Calculated properties

Within rMS-RPBEl, VZr₂NaF₁₁ (#12) is found to have a highest spin moment of any atom of 2.676 μB.
The (001) surface of CaCo4As2 (P42/mnm) (9.0 Å film) was studied in HISS (remark: doubtful: the cells may be in different spin or electronic states, so their differences needn't come from the stated change), where its highest spin moment of any atom equals 2.169 μB.
6H-perovskite Ru₂Ba₃NaO₉ was studied in r2SCAN+rVV10 (remark: not the ground state), where its highest spin moment of any atom equals 1.358 μB.
CuBaK₂N₆O₁₂ (#69) was studied in r²SCAN, where its highest spin moment of any atom equals 0.554 μB.
Within GGA-PBEsol, GeCu₂O₄ (#15) (remark: doubtful: it relaxed to a cell whose proportions differ from the given one's by over 8%) is found to have a highest spin moment of any atom of 0.553 μB. Experimentally, GeCu2O4 (I41/amd) has an ordered moment of 0.89 μB (for Cu, 2 K, neutron powder diffraction).
the Co₂CuSrF₈(010) surface (#65) (film thickness 7.2 Å) was studied in GGA-PBEsol, where its highest spin moment of any atom equals 2.750 μB.
A neutral V vacancy (site 2 of 3) in WV3SeTe7 (R3m) (36-atom cell) was studied in SOGGA, where its highest spin moment of any atom equals 0.901 μB.
the FeTlBr₃(001) surface (#62) (film thickness 7.5 Å) was studied in r²SCAN, where its highest spin moment of any atom equals 3.586 μB.
The (100) surface of CaFeO2Cl (C2/m) (9.4 Å film) was studied in HSE03 (remark: not the ground state), where its highest spin moment of any atom equals 4.043 μB.
A neutral O vacancy (next to 1 Hf and 2 V) in V4HfTiO10 (Amm2) (48-atom cell) was studied in r²SCAN, where its highest spin moment of any atom equals 1.607 μB.
Within HSE12, the MnSn₂Te₄(100) surface (#12) (film thickness 6.8 Å) is found to have a highest spin moment of any atom of 4.367 μB.
MnB₂SnO₆ (#148) was studied in r2SCAN+rVV10, where its highest spin moment of any atom equals 4.446 μB.
Within r²SCAN, a Re-on-Cu substitution in T′-CuLa₂O₄ (sublattice concentration 1/5) (remark: doubtful) is found to have a highest spin moment of any atom of 0.455 μB.
A (100) film of MnPd2Ga (about 8 Å thick ({110} on the underlying tetragonal axes), with Cd for the outermost Ga) was studied in r²SCAN, where its highest spin moment of any atom equals 4.392 μB.
Within r²SCAN, FeTlK₂O₄ (#82) (remark: not the ground state) is found to have a highest spin moment of any atom of 3.945 μB.
Within r²SCAN, UNa₂F₆ (#147) is found to have a highest spin moment of any atom of 1.677 μB.
Within GGA-PBEsol, a 2D slab of U₄O₈Br₃Cl is found to have a highest spin moment of any atom of 0.855 μB and an E_mix (reference: UO₂Br and UO₂Cl sheets of the same type) of 0.098 meV per atom.
V2Cr2GaSe8 (Imm2) was studied in HSE, where its highest spin moment of any atom equals 3.116 μB.
MnI₄ (#2) was studied in LDA (remark: doubtful: the moment doesn't fit the electron count, so bands are partly filled on this k-mesh), where its highest spin moment of any atom equals 3.142 μB.
VMoTa₂S₈ (#25) was studied in HSE12s, where its highest spin moment of any atom equals 1.640 μB.
the MnCuCs₂Cl₆(100) surface (#139) (film thickness 14.4 Å) was studied in EV93, where its highest spin moment of any atom equals 4.256 μB.
the BiMnCsCl₆(112̄0) surface (#149) (film thickness 13.7 Å) was studied in GGA-PBEsol, where its highest spin moment of any atom equals 4.396 μB.
Within LDA+U, Ni2SiO4 (Fd-3m) is found to have a highest spin moment of any atom of 1.718 μB. Experimentally, Ni2SiO4 (Pnma) has an ordered moment of 2.08 μB (for Ni, 2 K, neutron powder diffraction).
PbNiSr₃O₆ (#167) was studied in r2SCAN+rVV10, where its highest spin moment of any atom equals 1.628 μB.
A 2D slab of CrSCl (#156) (1L) was studied in HLE17, where its highest spin moment of any atom equals 3.423 μB.
Within HSE06+D3, a 2D slab of VOF₂ (#44) (1L) is found to have a highest spin moment of any atom of 1.076 μB.
the RhCs₄O₄(010) surface (#12) (film thickness 9.9 Å) was studied in HSE, where its highest spin moment of any atom equals 1.521 μB.
Within WC, a (110) film of MoCr (about 10 Å thick, with Fe for the outermost Cr) (remark: doubtful) is found to have a highest spin moment of any atom of 0.905 μB.
Within r²SCAN, CoAs2O6 (P-31m) (remark: not the ground state) is found to have a highest spin moment of any atom of 2.699 μB. Measurements on CoAs2O6 (P-31m) find an ordered moment of 2.66 μB (for Co, low-temperature neutron powder diffraction).
AuMnO₃ (#2) was studied in r²SCAN (remark: not the ground state), where its highest spin moment of any atom equals 3.387 μB.
Mn₂Ba₂As₂O (#12) was studied in r²SCAN, where its highest spin moment of any atom equals 3.821 μB.
A sheet of AmOBr was studied in r²SCAN, where its highest spin moment of any atom equals 6.014 μB.